{"formula": "C8H7Co2O6P", "sg": "Cc, #9", "xc": "r2SCAN+rVV10", "atomic volume [Å3/atom]": 9.6, "observed": "volume = 9.93 Å³/atom (293 K, diffraction)"}
{"formula": "Sr3Au8Ge3", "sg": "Pnnm", "xc": "DFT-r2SCAN", "atomic volume [Å3/atom]": 21.4}
{"formula": "Mn2In2O7", "sg": "Fd-3m", "xc": "r2SCAN+U", "atomic volume [Å3/atom]": 10.5}
{"formula": "AuO2F", "sg": "C2221, #20", "xc": "r2SCAN+rVV10", "atomic volume [Å3/atom]": 13.4}
{"formula": "chromium silicon telluride (CrSiTe3)", "sg": "R-3, #148", "xc": "r2SCAN+rVV10", "atomic volume [Å3/atom]": 27.9}
{"formula": "Sr(Rh0.25Ir0.75)2", "sg": "Fd-3m, #227", "case": "random alloy", "xc": "DFT-r2SCAN", "atomic volume [Å3/atom]": 19.1}
{"formula": "rutile stannic oxide", "xc": "DFT-r2SCAN", "atomic volume [Å3/atom]": 12.1, "observed": "volume = 11.91 Å³/atom (diffraction)"}
{"formula": "ZnSrAsI", "sg": "R-3m, #166", "xc": "r2SCAN+rVV10", "atomic volume [Å3/atom]": 29.5}
{"formula": "Mg3Cu2Cl8", "sg": "C2/m, #12", "xc": "r2SCAN+rVV10", "atomic volume [Å3/atom]": 20.9}
{"formula": "Al2Ba3N4", "sg": "Pnna, #52", "xc": "DFT-r2SCAN", "atomic volume [Å3/atom]": 17.7}
{"formula": "CoTeO4", "sg": "P2/m, #10", "xc": "r2SCAN+U+rVV10", "atomic volume [Å3/atom]": 12.0}
{"formula": "Ba5Mo2O10", "sg": "Cc", "xc": "r2SCAN+U", "atomic volume [Å3/atom]": 16.8}
{"formula": "Nb0.5Ta0.5S2", "sg": "P63/mmc, #194", "case": "random alloy", "xc": "r2SCAN+rVV10", "atomic volume [Å3/atom]": 19.6}
{"formula": "WRh2O6", "sg": "P42/mnm, #136", "xc": "DFT-r2SCAN", "atomic volume [Å3/atom]": 10.8}
{"formula": "C18H18Br2N2", "sg": "P21/c", "xc": "r2SCAN+rVV10", "atomic volume [Å3/atom]": 10.5}
{"formula": "Nb5TiC5", "sg": "C2/m, #12", "xc": "DFT-r2SCAN", "atomic volume [Å3/atom]": 11.9}
{"formula": "Zr(S0.936O0.064)2", "sg": "P-3m1, #164", "case": "random alloy", "xc": "r2SCAN+rVV10", "atomic volume [Å3/atom]": 22.5}
{"formula": "MgTeSe (Se content 24.4%)", "sg": "F-43m, #216", "case": "random alloy", "xc": "r2SCAN+rVV10", "atomic volume [Å3/atom]": 31.4}
{"formula": "Ir2SnS5", "sg": "P2/m, #10", "xc": "r2SCAN+rVV10", "atomic volume [Å3/atom]": 19.4}
{"formula": "Ta3Ba7O15", "sg": "P1, #1", "xc": "DFT-r2SCAN", "atomic volume [Å3/atom]": 16.6}
{"formula": "GaAs0.964N0.036", "sg": "F-43m, #216", "case": "random alloy", "xc": "DFT-r2SCAN", "atomic volume [Å3/atom]": 22.2}
{"formula": "Na2B12I12", "sg": "P-1", "xc": "r2SCAN+rVV10", "atomic volume [Å3/atom]": 27.4}
{"formula": "ordered AgInTe0.5Se1.5", "sg": "C2, #5", "xc": "r2SCAN+rVV10", "atomic volume [Å3/atom]": 29.0}
{"formula": "copper diphosphide (CuP2)", "sg": "P21/c, #14", "xc": "DFT-r2SCAN", "atomic volume [Å3/atom]": 16.0, "observed": "volume = 16.14 Å³/atom (diffraction)"}